Calculated properties

Compound	Symmetry	System	Theory	Remark	Result	measured
C28H14Cl2N4	P-1, triclinic	-	PET-MAD-S 1.6+D3(BJ) (machine-learned potential)	doubtful: it relaxed to a cell whose proportions differ from the given one's by over 8%	V/N 11.1 Å³ per atom	volume 11.19 Å³/atom (274 K, diffraction)
C16H10ZnN4O2	P-1, triclinic	-2.4% strain applied along the [100] axis	HSE06+D3	-	theoretical lowest direct bandgap 3.470 eV; strain energy Es 0.308 meV per atom; stress along the uniaxial loading direction (positive for tension) -0.161 GPa	-